Computed values

Compound & Space group & System & experimental value & Functional & Cell volume per atom [Å³/atom] \\
\hline
chromium disilicide & Fddd & ε_biax = +2% in the (001) plane & unstrained CrSi2 (P6422): volume = 12.02 Å³/atom (diffraction) & r2SCAN+rVV10 & 11.8 \\
As4Se5 & P21/m & - & - & LDA & 25.1 \\
Sb2Se2Te & R-3m & - & Sb2Se2Te (R3m): volume = 28.79 Å³/atom (diffraction) & PET-OMAD-S+D3(BJ) (machine-learned potential) & 26.3 \\
CaTi2Pt3 & P4/mmm & - & - & HSE & 17.7 \\
MgInAlSe2S2 & C2 & - & - & r²SCAN & 25.7 \\
SiO2 & C2 & -0.75% uniaxial strain along [100] & unstrained SiO2 (P3221): volume = 12.54 Å³/atom (diffraction) & LDA & 16.3 \\
niobium molybdenum sulfide Nb3MoS8 & R3m & - & - & r2SCAN+D3(BJ) & 18.9 \\
Ba-Pt-Ga compound BaPtGa3 & I4mm & - & - & GGA-PBEsol & 21.3 \\